{"formula": "ZrNbBi2", "sg": "P4mm", "xc": "r2SCAN+D4", "bulk modulus B0 [GPa]": 43}
{"formula": "MnIr2Se4", "sg": "#12", "xc": "r2SCAN meta-GGA", "bulk modulus B0 [GPa]": 82}
{"formula": "Ba7Sr2Al6O18", "sg": "#58", "xc": "r2SCAN meta-GGA", "bulk modulus B0 [GPa]": 95}
{"formula": "BiPt5Se3", "sg": "Pc", "xc": "r2SCAN meta-GGA", "bulk modulus B0 [GPa]": 131}
{"formula": "GeMoO4", "sg": "#12", "xc": "r2SCAN meta-GGA", "bulk modulus B0 [GPa]": 257}
{"formula": "HfGe", "sg": "#62", "xc": "r2SCAN meta-GGA", "bulk modulus B0 [GPa]": 137}
{"formula": "MgMoO4", "sg": "#2", "xc": "r2SCAN meta-GGA", "bulk modulus B0 [GPa]": 15}
{"formula": "Ti2Nb7O9", "sg": "#123", "xc": "r2SCAN+U", "bulk modulus B0 [GPa]": 246}
{"formula": "PbBi2", "sg": "#164", "xc": "r2SCAN+rVV10", "bulk modulus B0 [GPa]": 47}
{"formula": "BiPSe3", "sg": "#161", "xc": "r2SCAN meta-GGA", "bulk modulus B0 [GPa]": 16}
{"formula": "Zr2AsTe2", "sg": "#166", "xc": "r2SCAN+D4", "bulk modulus B0 [GPa]": 39}
{"formula": "Sc10Ti4N15", "sg": "#12", "xc": "r2SCAN meta-GGA", "bulk modulus B0 [GPa]": 214}
{"formula": "Rb2Ni2(SO4)3", "sg": "#198", "xc": "r2SCAN+U", "bulk modulus B0 [GPa]": 69}
{"formula": "K5(O2)Br3", "sg": "P4/mmm", "xc": "r2SCAN+rVV10", "bulk modulus B0 [GPa]": 20}
{"formula": "B2P2O7F2", "sg": "#148", "xc": "r2SCAN meta-GGA", "bulk modulus B0 [GPa]": 32}
{"formula": "CaNd5P2S4", "sg": "C2/m", "xc": "r2SCAN meta-GGA", "bulk modulus B0 [GPa]": 82}
{"formula": "TlBiSe2", "sg": "#123", "xc": "r2SCAN+rVV10", "bulk modulus B0 [GPa]": 56, "experiment": "TlBiSe2 (R-3m): bulk modulus = 35.1 GPa (powder, equation of state under pressure)"}
{"formula": "Sn2SeS", "sg": "Pmc21", "xc": "r2SCAN+rVV10", "bulk modulus B0 [GPa]": 32}
{"formula": "Mg31CoO32", "sg": "#166", "xc": "r2SCAN+U", "bulk modulus B0 [GPa]": 168}
{"formula": "Hf3Ta7C6", "sg": "#6", "xc": "r2SCAN meta-GGA", "bulk modulus B0 [GPa]": 249}
{"formula": "Rb3K3BaHfNb6O21", "sg": "#146", "xc": "r2SCAN meta-GGA", "bulk modulus B0 [GPa]": 122}
{"formula": "ScTiBe10", "sg": "P6/mmm", "xc": "r2SCAN meta-GGA", "bulk modulus B0 [GPa]": 120}
{"formula": "Nb4BAs3", "sg": "#194", "xc": "DFT (PBEsol)", "bulk modulus B0 [GPa]": 188}
{"formula": "Al2S3", "sg": "#167", "xc": "r2SCAN meta-GGA", "bulk modulus B0 [GPa]": 106}
{"formula": "CaYTe2", "sg": "#227", "xc": "r2SCAN meta-GGA", "bulk modulus B0 [GPa]": 52}
{"formula": "CaHgSi", "sg": "#216", "xc": "r2SCAN+rVV10", "bulk modulus B0 [GPa]": 53}
{"formula": "ZnSb2O4", "sg": "#14", "xc": "r2SCAN+rVV10", "bulk modulus B0 [GPa]": 48}
{"formula": "KTaSb2O6", "sg": "#25", "xc": "r2SCAN meta-GGA", "bulk modulus B0 [GPa]": 55}
{"formula": "CsAlTe2", "sg": "#15", "xc": "r2SCAN meta-GGA", "bulk modulus B0 [GPa]": 19}
{"formula": "CoNi2", "sg": "#63", "xc": "r2SCAN meta-GGA", "bulk modulus B0 [GPa]": 224}
{"formula": "Cu3HfTa3O11", "sg": "#15", "xc": "r2SCAN+U", "bulk modulus B0 [GPa]": 193}
{"formula": "BiIn2S4", "sg": "#126", "xc": "r2SCAN+rVV10", "bulk modulus B0 [GPa]": 23}